Simulation summary

According to PBE, wurtzite mercury telluride has a volume of 37 Å³/atom. In experiments on HgTe (F-43m), the volume is 33.70 Å³/atom (diffraction). At the PBE level, L1₀-ordered AgAu shows a volume of 18 Å³/atom. At the PET-OMat-S (machine-learned potential) level, L12 MnPt₃ shows a volume of 15 Å³/atom. As measured, MnPt3 (Pm-3m) has a volume of 14.80 Å³/atom (diffraction). At the SevenNet-l3i5 (machine-learned potential) level, WMoGe₂Si₂ (P1) shows a volume of 15 Å³/atom. At the PBE level, beta-copper mercury iodide shows a volume of 35 Å³/atom. When Cu2HgI4 (I-42m) is measured, the volume is 32.45 Å³/atom (diffraction). According to r2SCAN, ordered In₀.₅Ga₀.₅N (P3m1) has a volume of 14 Å³/atom. According to PBE+D3(BJ), t-barium tetrafluorostannate has a volume of 18 Å³/atom. At the r²SCAN+D3(BJ) level, WMoS₂Se₂ (Cm) shows a volume of 19 Å³/atom. At the PET-MAD-S 1.6 (machine-learned potential) level, N-phase sodium niobate shows a volume of 12 Å³/atom. Experimentally, it has a volume of 11.93 Å³/atom (84 K, diffraction). At the PBE level, HfSi₂N₄ (I-42d) shows a volume of 11 Å³/atom. According to PET-OMat-S (machine-learned potential), Cu5Zn2 (R-3m) has a volume of 12 Å³/atom. According to PBEsol, Ba₃SrBiSb (Imm2) has a volume of 42 Å³/atom. At the PET-OMAD-S+D3(BJ) (machine-learned potential) level, zinc germanium nitride (P2₁/c) shows a volume of 12 Å³/atom. Experimentally, ZnGeN2 (Pna21) has a volume of 11.40 Å³/atom (diffraction). At the MACE-MPA-0 (machine-learned potential) level, YRe₂SiC (Cmcm) shows a volume of 16 Å³/atom. According to PBEsol, SnPBr (Cm) has a volume of 28 Å³/atom. At the PBE+D3(BJ) level, BiSbSe₂Te (R3m) shows a volume of 29 Å³/atom.